PbZnP2O7 (P21/c): calculated and measured properties

Volume
- calculated, r2SCAN: 12.93 Å³/atom
- measured: 12.38 Å³/atom (diffraction)